{"compound": "T2-MgAl2C2", "space_group": "P-3m1, No. 164", "method": "GLLB-SC", "orientationally averaged effective hole mass (harmonic average) [m0]": 0.652}
{"compound": "PbSe", "space_group": "Fm-3m, No. 225", "system": "at 4 GPa", "method": "GGA-PBEsol", "arithmetic mean of the Voigt and Reuss shear moduli [GPa]": 33.75, "Hill-averaged Young's modulus [GPa]": 87.37, "C11 [GPa]": 183.4, "C12 [GPa]": 14.41, "C44 [GPa]": 16.22, "VRH Poisson's ratio": 0.294, "experiment": "PbSe (Fm-3m) at ambient pressure: Young's modulus 64.8 GPa, C11 123.7 GPa (300 K), C44 15.91 GPa (298 K), Poisson's ratio 0.29 (300 K, from measured sound speeds, ultrasonic pulse-echo); PbSe (clausthalite, Fm-3m) at ambient pressure: shear modulus 25.9 GPa; PbSe (rock salt, Fm-3m) at ambient pressure: C12 19.3 GPa (298 K)"}
{"compound": "Ta3VN4O4", "space_group": "Cm, No. 8", "system": "+1.5% uniaxial strain along [010]", "method": "SevenNet-l3i5+D3(BJ) (machine-learned potential)", "E(ε) − E(0) [meV per atom]": 2.295, "axial stress under uniaxial loading (tensile positive) [GPa]": 3.724}
{"compound": "fluorite-type CoSi2", "space_group": "Fm-3m", "system": "+2% biaxial strain in the (001) plane", "method": "GFN1-xTB (tight binding)", "E(ε) − E(0) [meV per atom]": 5.151, "mean in-plane stress σ_∥ (positive = tensile) [GPa]": 3.211}
{"compound": "K5AgS3", "space_group": "P-62m", "system": "-3% biaxial strain in the (0001) plane", "method": "GGA-PBEsol", "remark": "doubtful", "average high-frequency dielectric constant": 4.024, "zero-frequency electronic refractive index (directional average)": 2.006}
{"compound": "In2GaAlP2As2", "space_group": "Cm, No. 8", "method": "PET-OMat-S (machine-learned potential)", "E_f [eV atom⁻¹]": -0.32}
{"compound": "BiCl3", "system": "ultrathin sheet, -1.2% biaxial strain in its plane", "method": "GGA-PBEsol", "ionization potential (IP) [eV]": 7.68}
{"compound": "Ga2InAlSb4", "space_group": "P3m1, No. 156", "method": "MACE-MPA-0 (machine-learned potential)", "E_f [eV atom⁻¹]": -0.15}